DFT results

crystal	space group	theory	B0 [GPa]	observed
tetragonal Ta3NbV2C6	P4mm	PBEsol	327	-
ZrWS3Te	P3m1	optB88-vdW	40	-
cubic MgZrCo4	F-43m	PBEsol	170	-
rhombohedral BaCaCuIn	R3m	PBEsol	19	-
tetragonal CsClF	I4/mmm	SG4	17	-
NiAs-type magnesium selenide	P63/mmc	PBEsol	65	MgSe (Fm-3m): bulk modulus = 62.8 GPa (powder, energy-dispersive X-ray diffraction under pressure)
MgIn3	Pm-3m	PBEsol	46	-
monoclinic LiSbS	P21/m	rVV10	30	-